Computed values

revTPSS gives Pd4GeSi in Pmmn (at 2 GPa) a mean density of states in a window of roughly ±0.4 eV centred on E<sub>F</sub> of 0.442 states/eV per atom.

GGA-PBE gives ordered Mg<sub>0.5</sub>Zn<sub>0.5</sub>Si<sub>0.5</sub>Ge<sub>0.5</sub>O<sub>3</sub> in R3, rhombohedral (+1.5% biaxial strain in the (0001) plane) (remark: doubtful) a hole eff. mass (directional harmonic avg.) of 3.291 m₀.

PBE+D3(BJ) gives MoS<sub>4</sub>Sn in P-6m2, hexagonal (+4.5% uniaxial strain along [0001]) an average lateral strain of -0.114 %.

GGA-PBEsol predicts that ordered Ga<sub>0.5</sub>Al<sub>0.5</sub>P<sub>0.5</sub>As<sub>0.5</sub> in R3m, rhombohedral (-1% biaxial strain in the (11-20) plane) (remark: without LO-TO splitting) has a highest-frequency Γ mode without LO–TO splitting of 428 1/cm.

GGA-PBEsol predicts that ordered Hf<sub>0.25</sub>Zr<sub>0.75</sub>O<sub>2</sub> in Pmm2, orthorhombic (-1% biaxial strain in the (001) plane) has a unit cell dimension a of 3.543 Å, a unit cell dimension b of 7.084 Å, a unit-cell parameter c of 5.188 Å, a ρ of 7.399 g/cm^3, an avg. NN distance r<sub>NN</sub> of 2.061 Å and a minimum distance from O to its nearest neighbors of 2.052 Å.

GGA-PBEsol predicts that TiTaAl6 in Cmmm (-1% biaxial strain in the (001) plane) has a unit cell dimension a of 5.347 Å, a unit cell dimension b of 8.464 Å, a unit-cell parameter c of 5.417 Å, a ρ of 5.293 g/cm^3, an avg. NN distance r<sub>NN</sub> of 2.674 Å and a minimum distance from Ti to its nearest neighbors of 2.674 Å.

GGA-PBEsol gives Cu<sub>2</sub>IrNi in Cm, monoclinic a mean density of states in a window of roughly ±0.2 eV centred on E<sub>F</sub> of 1.083 states/eV per atom and a mean Fermi velocity ⟨v<sub>F</sub>⟩ of 2.364 10⁵ m/s.

GGA-PBEsol predicts that rock-salt InN in Fm-3m (+1.6% biaxial strain in the (001) plane) has an atomic volume of 12.7 Å³ per atom. Measurements on unstrained InN (P63mc) find a volume of 15.39 Å³/atom (diffraction).

LAK gives BaBi<sub>2</sub>Co<sub>2</sub>O in P4/mmm, tetragonal a mean density of states in a window of roughly ±0.2 eV centred on E<sub>F</sub> of 0.479 states/eV per atom, a near-E<sub>F</sub> spin polarization of -17.47 % and a maximum spin magnetic moment on a single atom of 2.151 μB.

mBJ gives ordered In<sub>1.5</sub>Al<sub>0.5</sub>O<sub>3</sub> in Cm, monoclinic a theoretical band gap of 2.61 eV.

LDA (VWN) gives LiO<sub>2</sub>Ti in R3m, rhombohedral a mean density of states in a window of roughly ±0.2 eV centred on E<sub>F</sub> of 0.390 states/eV per atom and a mean Fermi velocity ⟨v<sub>F</sub>⟩ of 3.903 10⁵ m/s.

GGA-PBE predicts that Pt<sub>3</sub>W in I4/mmm, tetragonal has a mean density of states in a window of roughly ±0.2 eV centred on E<sub>F</sub> of 0.714 states/eV per atom and a mean Fermi velocity ⟨v<sub>F</sub>⟩ of 4.098 10⁵ m/s.

r²SCAN predicts that scandium orthoaluminate in R3c, rhombohedral has a theoretical band gap of 5.22 eV.

GGA-PBE gives LaAlO3 in I4/mcm an atomic volume of 11.1 Å³ per atom. In experiments on LaAlO3 (Pm-3m), the volume is 11.08 Å³/atom (diffraction).

r²SCAN gives GePdPtSi in Pm, monoclinic a mean density of states in a window of roughly ±0.2 eV centred on E<sub>F</sub> of 0.231 states/eV per atom.

GGA-PBEsol predicts that Cd<sub>5</sub>S<sub>6</sub>Zn in P3m1, trigonal has a lowest zone-center optical phonon frequency (negative if imaginary) of 26.62 1/cm.

GGA-PBEsol predicts that ordered Hf<sub>0.5</sub>Zr<sub>0.5</sub>NbSi<sub>2</sub> in Pmmm, orthorhombic (at 9 GPa) has an atomic volume of 15.4 Å³ per atom.

PW91 gives CHf<sub>2</sub>N<sub>2</sub>Zr in C2/m, monoclinic (C2/m order) a mean density of states in a window of roughly ±0.4 eV centred on E<sub>F</sub> of 0.261 states/eV per atom.

GGA-PBEsol gives BaMnCu2 in P4/mmm a net magnetic moment μ of 0.99 μB/atom.

DFT-LDA gives ordered In<sub>0.25</sub>Ga<sub>0.75</sub>Se<sub>0.75</sub>S<sub>0.25</sub> in P3m1, trigonal (at 6 GPa) a hole eff. mass (directional harmonic avg.) of 0.184 m₀.

GGA-PBE gives Mn<sub>3</sub>NSn in R-3m, rhombohedral (+1% biaxial strain in the (0001) plane) a relative change in the (0001) interplanar spacing of -0.529 %.

vdW-DF-cx predicts that TiVCo2Si2 in Pmc21 has a mean density of states in a window of roughly ±0.4 eV centred on E<sub>F</sub> of 0.776 states/eV per atom.

GGA-PBEsol gives Co<sub>2</sub>NiPt<sub>5</sub>Si<sub>8</sub> in Cm, monoclinic a unit cell dimension a of 11.74 Å, a unit cell dimension b of 6.918 Å, a unit-cell parameter c of 5.352 Å, a ρ of 10.52 g/cm^3, an avg. NN distance r<sub>NN</sub> of 2.319 Å and an interaxial angle β in the conventional cell of 90.01 degrees.

PBEsol0 gives AlGa<sub>4</sub>In<sub>2</sub>ScSe<sub>12</sub> in P1, triclinic (+0.75% biaxial strain in the (010) plane) a theoretical band gap of 1.89 eV.